Calculations on the (10-10) surface of SnAuGd (space group P63mc, #186) (4.0 Å slab) with HSE06 yield a density of states within about 0.2 eV of the Fermi level of 0.504 states/eV per atom, a spin polarisation near the Fermi level of -4.76 % and a largest spin moment on one atom of 7.279 μB.
Calculations on Ru3Nb2TaGeSi2 (space group Amm2, #38) with PET-MAD-S 1.6 (machine-learned potential) (remark: doubtful: the cell and its end members may not have kept one structure) yield an energy of mixing from Ta3Ru3GeSi2 and Nb3Ru3GeSi2 in the P-62m structure of -1.169 meV/atom.
Calculations on HgSe (space group Cmc21, #36) with MACE-MPA-0 (machine-learned potential) yield an elastic constant C44 of 11.20 GPa, a Poisson's ratio (Hill average) of 0.357, a longitudinal speed of sound in a polycrystal of 2.753 km/s, a transverse speed of sound in a polycrystal of 1.298 km/s and an elastic Debye temperature of 138.3 K. When HgSe (F-43m) is measured, the Poisson's ratio is 0.361 (isotropic average of measured elastic constants) and the Debye temperature is 151 K.
With HSE06, we obtain for Mn2PtNi5La4Si8 (space group I-42m, #121) a formation energy of -0.82 eV/atom.
Calculations on the (1 0 0) surface of AuKTe2 (space group P4/mbm, #127) (8.0 Å slab) with HSE06 yield a calculated band gap of 1.67 eV.
With r²SCAN+SOC, we obtain for the neutral hydrogen interstitial (H_i) in In8Mg4Ba (space group C2/m, #12) (26-atom cell, chemical potentials of the pure elements) (remark: doubtful: it includes the strain energy of another functional's geometry) a formation energy of 0.27 eV.
Calculations on cadmium replacing indium (CdIn) (next to 1 As and 3 Sb) in AlInAsSb (space group R3m, #160) (1 in every 8 substituted) with PBEsol (remark: doubtful: the moment doesn't fit the electron count, so bands are partly filled on this k-mesh) yield a net spin moment of the cell of 0.629 μB and a largest spin moment on one atom of 0.065 μB.
Calculations on the (0 0 1) surface of SnPt4 (space group Imma, #74) (7.3 Å slab) with PET-MAD-S 1.6 (machine-learned potential) yield a surface energy of 1.73 J/m2.
With HSE06, we obtain for the (10-10) surface of Nb2CuZn3 (space group P63/mmc) (8.7 Å film) a work function of 3.75 eV.
Calculations on a neutral Si vacancy (site 2 of 5) in Ge4Si7C (space group R3) (24-atom cell) with r2SCAN yield a mean outward shift of the defect site's first shell of neighbours of -0.580 Å and a largest shift of a host atom of 2.147 Å.
Calculations on manganese replacing vanadium (Mn_V) in trirutile VTa2O6 (1 in every 4 substituted) with r2SCAN (remark: not the ground state) yield a net spin moment of the cell of 14 μB and a largest spin moment on one atom of 4.305 μB.
With r²SCAN+D3(BJ), we obtain for tin replacing hafnium (SnHf) in 1T-HfTe2 (space group P-3m1, #164) (1 in every 9 substituted) a lattice constant a of 4.001 Å, a lattice constant c of 6.755 Å, a mean distance from the doped site to its 6 nearest neighbours of 2.959 Å and a change in volume per atom of 1.263 %.
With SevenNet-l3i5 (machine-learned potential), we obtain for ScZr5N6 (space group C2/m) a lowest optical phonon at the zone centre (negative if imaginary) of 139.3 cm⁻¹.
Calculations on Hg substituting for In (site 3 of 4) in In4Sn3O12 (space group P1) (1 in 8) with r²SCAN+D3(BJ) yield a substitution energy of 4.91 eV.
With SevenNet-l3i5 (machine-learned potential), we obtain for Ni3Cu2Ti (space group Imm2, #44) a bulk modulus of 205 GPa.
Calculations on the (1 0 0) surface of TiHf2Mg3N6 (space group C2/m, #12) (13.2 Å slab) with r2SCAN yield an ionization energy of 4.06 eV.